First-principles data

DFT (PBE) gives the (010) facet of monoclinic ZrO2 (t_film = 10.5 Å) a calculated band gap of 2.0 eV. Experiment gives bulk ZrO2 (P21/c) a band gap of 5.5 eV.
DFT-LDA gives the (100) facet of Sc2AlN3 (Cmc2_1) (t_film = 5.3 Å) a calculated band gap of 0.9 eV.
DFT (PBEsol) predicts that the (11-20) facet of CoCu (R-3m) (t_film = 7.4 Å) has a calculated band gap of 0.0 eV.
SCAN gives Sc3AlN4 (P2_1/m) a calculated band gap of 0.6 eV.